First-principles data

We ran HSEsol on monoclinic ordered Zr0.5Ti0.5O2 (P2_1/m, no. 11) and found that its theoretical band gap is 5.05 eV. In the lab, Zr0.5Ti0.5O2 (alloy, Pbcn) shows a band gap of 3.65 eV (diffuse reflectance at room temperature).